Cs$_{2}$SiF$_{6}$ (Fm$\bar{3}$m), in the unit cell of Cs$_{2}$GeF$_{6}$ | PBEsol | calculated direct band gap 7.051 eV
TiWAl4 (Amm2) | RPBE | D(E) averaged from about 0.2 eV below to about 0.2 eV above E$_{F}$ 0.600 states/eV per atom
TaZn$_{2}$ (Fd$\bar{3}$m) | MACE-MPA-0 (machine-learned potential) | V/N 14.8 Å³ per atom
tetragonal ZrO$_{2}$ | r²SCAN | lowest zone-center optical phonon frequency (negative if imaginary) 102.9 cm⁻¹
Fe2PtPd (Pmm2), spins ferromagnetic | PBE | net magnetization 1.59 μB per atom
MoSTe (R3m), +2.4% (0001) biaxial strain | GW (G0W0 from PBEsol) | calculated band gap 0.55 eV
Ti$_{3}$Fe$_{5}$ (Im$\bar{3}$m), -3% (001) biaxial strain | PBEsol (remark: doubtful) | E$_{strained}$ − E$_{unstrained}$ 27.87 meV atom⁻¹
Sr$_{2}$BiTaO$_{6}$ (R$\bar{3}$) | r²SCAN | theoretical density 7.377 g/cc | nearest-neighbor distance averaged over all atoms 2.131 Å | lattice parameter a 6.014 Å | unit-cell parameter c 14.25 Å | mean distance d$_{avg}$ of the 6 nearest atoms from the Sr site 2.649 Å
Hg$_{4}$As (R$\bar{3}$m) | PBEsol | D(E) averaged from about 0.2 eV below to about 0.2 eV above E$_{F}$ 0.469 states/eV per atom
SrCaZr$_{2}$O$_{6}$ (I$\bar{4}$2m) | r²SCAN | V/N 13.6 Å³ per atom
WSSe (P-3m1), -1.5% uniaxial strain along [11-20] | optB88-vdW | calculated direct band gap 1.698 eV; vs experimental value: WSSe (alloy, P63/mmc): optical gap 1.77 eV (1 layer, micro-photoluminescence peak)
cubic BaSnO3 (Pm-3m), +3% biaxial strain in the (111) plane | r²SCAN | direction-averaged in-plane stress σ$_{ip}$ (positive for tension) 8.935 GPa
Ba$_{3}$Ti$_{2}$SnO$_{9}$ (Pmm2) | vdW-DF2 | formation energy -3.23 eV/atom
SiO$_{2}$ (C2/c) | HSE06 | calculated band gap 7.33 eV; vs experimental value: SiO2 (quartz, P3121): band gap 9.0 eV (approximate)
ordered Ge$_{0.75}$Si$_{0.25}$ (R$\bar{3}$m) | HSE03 | calculated band gap 0.76 eV
FeNiAsBr (P3m1) | MACE-MPA-0 (machine-learned potential) | formation energy -0.08 eV/atom